Calculated properties

formula & space group & case & method & remark & result & measured \\
\hline
SnNb₂S₂Se₄ & P3m1 & - & TASK & - & D(E) averaged from about 0.2 eV below to about 0.2 eV above EF 0.467 states/eV per atom & - \\
IrPt₂Ge & Fmmm & - & PET-OMat-S (machine-learned potential) & - & enthalpy of formation -0.19 eV per atom & - \\
Al₅As₂Sb₃ & I4̄m2 & (001)-plane biaxial strain: +2% & DFT-r2SCAN & - & out-of-plane strain normal to (001) -1.942 % & - \\
GaFe & Cmcm & - & DFT-r2SCAN & not the ground state & lowest zone-centre optic mode frequency (negative when imaginary) 77.13 cm^-1 & - \\
CN & Pnnm & -4.5% biaxial strain in the (010) plane, other dimensions held & PET-OMat-S (machine-learned potential) & without LO-TO splitting & top zone-centre optical mode 1467 cm^-1 & unstrained CN (Pbca): highest zone-centre phonon 2340 cm⁻¹ (20 K, Raman spectroscopy) \\
GaNiMo₂ & F4̄3m & - & PET-OMat-S (machine-learned potential) & - & Voigt–Reuss–Hill shear modulus 28.18 GPa; Hill-averaged Young's modulus 80.57 GPa; elastic modulus C11 198.2 GPa; elastic modulus C12 186.3 GPa; elastic modulus C44 67.94 GPa; Poisson's ratio (Voigt–Reuss–Hill average) 0.429 & - \\
Au₈CuCo & Cmmm & - & DFT-PBEsol & not the ground state & spin polarization near EF -62.48 %; Voigt–Reuss–Hill shear modulus 32.55 GPa; Hill-averaged Young's modulus 91.93 GPa; highest spin moment of any atom 1.569 Bohr magnetons; Poisson's ratio (Voigt–Reuss–Hill average) 0.412; polycrystalline longitudinal elastic wave velocity vl 3.498 km/s & - \\
InBiO4 & C2/c & - & DFT (LDA) & doubtful: it includes the strain energy of another functional's geometry & enthalpy of formation -1.22 eV per atom & - \\
GaAl₂BAs₄ & Pmm2 & - & PET-OMAD-S (machine-learned potential) & - & transverse elastic wave velocity in the polycrystal 3.196 km/s; θD from elastic constants 387.4 K & - \\
Rh₂HfSc & Fm3̄m & - & DFT-HSE06 & - & lowest zone-centre optic mode frequency (negative when imaginary) 121.6 cm^-1 & - \\
Ti₂PS₂ & C2/m & - & HISS & - & D(E) averaged from about 0.4 eV below to about 0.4 eV above EF 0.302 states/eV per atom & - \\
NiIr₄Si₂ & R3̄m & (0001)-plane biaxial strain: +4.5% & DFT-HSE06 & - & V/N 14.2 A^3/atom & - \\
ErRbTe₂ & R3̄m & with the lattice vectors of KErTe₂ & DFT-PBEsol & doubtful & D(E) averaged from about 0.2 eV below to about 0.2 eV above EF 1.653 states/eV per atom & - \\
BiRbS₂ & R3m & - & DFT-r2SCAN & without LO-TO splitting & top zone-centre optical mode 254 cm^-1 & - \\
Au2N2C2SO & Pm & - & TPSSh & - & computed band gap 2.66 eV & - \\
Zr₃S₃SeTe₂ & Cm & - & r2SCAN+D3(BJ) & - & unit-cell parameter a 6.392 angstrom; b 11.06 angstrom; lattice parameter c 6.960 angstrom; theoretical density 4.925 g/cc; average distance from each atom to its closest neighbor 2.654 angstrom; conventional-cell β 105.1 degrees & - \\
He & Pm3̄n & - & rVV10 & doubtful: two programs disagree under rVV10 & lowest zone-centre optic mode frequency (negative when imaginary) -28.76 cm^-1 & - \\
CaZr2Ni2 & I4/mmm & - & DFT (LDA) & - & computed band gap 0.00 eV & - \\
LiLaSe2 & R-3m & - & PBEsol+D3 & without LO-TO splitting & top zone-centre optical mode 295 cm^-1 & - \\
Pb6HgS6Se & R3m & - & DFT-HSE06 & - & V/N 34.3 A^3/atom & - \\
Pt₂TaSSe₅ & P3m1 & - & HSE06+D3(BJ) & - & enthalpy of formation -0.59 eV per atom & - \\
In₂B₃P₃As₂ & R3m & - & rev-vdW-DF2 & - & D(E) averaged from about 0.2 eV below to about 0.2 eV above EF 0.284 states/eV per atom & - \\
Ag2CuAl & P4/mmm & - & DFT-PBEsol & - & D(E) averaged from about 0.4 eV below to about 0.4 eV above EF 0.291 states/eV per atom; maximum phonon frequency at Γ (simulation cell) 271.5 cm^-1 & - \\
Cl3F & Cmc21 & at 6 GPa & HSE06+D3 & - & lowest zone-centre optic mode frequency (negative when imaginary) -29.50 cm^-1 & - \\